Computed values

MnTe3 (P21/m); MS1 (remark: doubtful: it includes the strain energy of another functional's geometry); ΔH$_{f}$: -0.10 eV per atom
monoclinic K$_{3}$Rb$_{3}$H$_{4}$F$_{2}$ (C2, monoclinic); DFT-HSE06; computed band gap E$_{g}$: 4.58 eV
tetragonal LaGaH$_{4}$F$_{2}$ (I4/mmm, tetragonal); DFT-r2SCAN; computed band gap E$_{g}$: 2.07 eV
monoclinic CdHgZn$_{2}$Se$_{4}$ (Pm, monoclinic); DFT-PBEsol; ΔH$_{f}$: -0.51 eV per atom
hexagonal Ta$_{3}$RhFe$_{2}$Al$_{3}$ (P$\bar{6}$2m, hexagonal); optPBE-vdW; computed band gap E$_{g}$: 0.00 eV
trigonal CdSnSeTe (P3m1, trigonal); DFT (LDA) (remark: doubtful: it includes the strain energy of another functional's geometry); ΔH$_{f}$: -0.22 eV per atom
rhombohedral PtSe$_{2}$ (R$\bar{3}$m, rhombohedral); r2SCAN+D3(BJ); volume per atom: 22.5 A^3/atom; vs measured: PtSe2 (P-3m1): volume 20.18 Å³/atom (diffraction)
trigonal CdHg$_{5}$SSe$_{5}$ (P3m1, trigonal); SOGGA11; elastic constant C$_{33}$: 64.90 GPa; elastic constant C$_{44}$: 12.93 GPa; Poisson's ratio (Hill): 0.305; polycrystalline longitudinal sound velocity: 2.871 km/s; S-wave velocity of the polycrystalline material: 1.520 km/s; elastic-constant Debye temperature T$_{D}$: 159.6 K
orthorhombic V$_{5}$AgC$_{2}$ (Immm, orthorhombic); PET-MAD-S 1.6 (machine-learned potential); volume per atom: 11.7 A^3/atom
tetragonal RbNaBa$_{2}$P$_{2}$ (P$\bar{4}$m2, tetragonal); AM05; lowest Γ-point phonon frequency excluding acoustic modes (imaginary reported as negative): 49.20 cm^-1
tetragonal HgZn$_{4}$SSe$_{4}$ (I$\bar{4}$m2, tetragonal); DFT-PBEsol; ΔH$_{f}$: -0.58 eV per atom
cubic LiCu$_{3}$ (Pm$\bar{3}$m, cubic); DFT (LDA); volume per atom: 10.8 A^3/atom
monoclinic C$_{6}$H$_{2}$F$_{4}$ (P2$_{1}$/c, monoclinic), at p = 2 GPa; r2SCAN+D3(BJ); computed direct band gap: 4.388 eV
tetragonal In$_{5}$GaTe$_{8}$ (I$\bar{4}$, tetragonal), at p = 0.5 GPa; DFT-PBEsol; computed band gap E$_{g}$: 0.00 eV
trigonal Mn$_{2}$Fe$_{3}$Al$_{4}$ (P$\bar{3}$m1, trigonal), at p = 4 GPa; PBEsol+DMFT; maximum PM-phase persistent d-shell moment: 1.753 μ_B; largest instantaneous d-electron local moment: 2.443 μ_B; mass enhancement m*/m: 3.158
tetragonal RuPt$_{4}$Zn (P4/mmm, tetragonal); PET-OMat-S (machine-learned potential); volume per atom: 14.9 A^3/atom
orthorhombic CoNi$_{6}$Cu$_{5}$ (Immm, orthorhombic); TM (remark: doubtful: it includes the strain energy of another functional's geometry); ΔH$_{f}$: 0.05 eV per atom
orthorhombic TiSi$_{3}$C$_{4}$ (Amm2, orthorhombic); RPA@r2SCAN; ΔH$_{f}$: -0.16 eV per atom
Mn4WNb (P-3m1), +3% biaxial strain in (0001), no Poisson relaxation; DFT-HSE06 (remark: doubtful: the average over energy may be far from the value at the Fermi level itself, and can even change the other way); density of electronic states g(E) within roughly 0.4 eV on either side of the Fermi level: 0.824 states/eV per atom
orthorhombic Nb$_{2}$MoO$_{8}$ (Cmm2, orthorhombic), -3.6% [010] uniaxial strain; DFT-r2SCAN; volume per atom: 13.8 A^3/atom
cubic AuRh$_{7}$ (Fm$\bar{3}$m, cubic), +2.4% [110] uniaxial strain; r2SCAN+rVV10; volume per atom: 14.2 A^3/atom
orthorhombic VNiSb (Pnma, orthorhombic), lattice fixed to that of VNiAs; HISS; computed band gap E$_{g}$: 0.00 eV
rhombohedral TaMoS$_{2}$Se$_{2}$ (R3m, rhombohedral); r2SCAN+D3(BJ); volume per atom: 19.8 A^3/atom
NiAuCuIn (P42/mmc); r2SCAN-L (remark: doubtful: it includes the strain energy of another functional's geometry); E − E(F$\bar{4}$3m ordering): -4.169 meV/atom
Ruddlesden–Popper Sr3Ti2O7 (I4/mmm), +1.5% biaxial strain in the (100) plane, other dimensions held; DFT-HSE06; computed band gap E$_{g}$: 3.38 eV; vs measured: unstrained Sr3Ti2O7 (I4/mmm): band gap 3.44 eV (powder, 295 K, diffuse reflectance)
orthorhombic Ca$_{2}$LaPt$_{2}$PdCd$_{3}$ (Amm2, orthorhombic); DFT (LDA) (remark: doubtful: it includes the strain energy of another functional's geometry); ΔH$_{f}$: -0.74 eV per atom
trigonal ZrP$_{2}$O$_{6}$Cl$_{2}$ (P$\bar{3}$m1, trigonal); rev-vdW-DF2; ΔH$_{f}$: -2.42 eV per atom
Mn2Fe2Pd3 (Imm2), +6.75% shear strain between [100] and [010]; DFT-HSE06; density of electronic states g(E) within roughly 0.2 eV on either side of the Fermi level: 0.296 states/eV per atom; degree of spin polarisation around E$_{F}$: -30.59 %; maximum local spin moment: 3.869 μ_B
SrCu2TiS4 (I222), at 3 GPa; GW (G₀W₀@r2SCAN) (remark: doubtful); computed direct band gap: 0.910 eV
rhombohedral Sr$_{2}$PtNiO$_{6}$ (R$\bar{3}$, rhombohedral), under biaxial strain of -1% in the (11$\bar{2}$0) plane; DFT-PBEsol; volume per atom: 11.5 A^3/atom
monoclinic SnGeO$_{4}$ (P2$_{1}$/c, monoclinic); DFT-PBEsol; electron effective mass m*: 0.19 m0
tetragonal BaLuTe$_{2}$F (P4/mmm, tetragonal); DFT-PBEsol; isotropic shear modulus μ (Hill approximation): 29.86 GPa; VRH Young's modulus: 75.28 GPa; elastic constant C$_{11}$: 111.5 GPa; elastic constant C$_{12}$: 25.44 GPa; elastic constant C$_{13}$: 13.80 GPa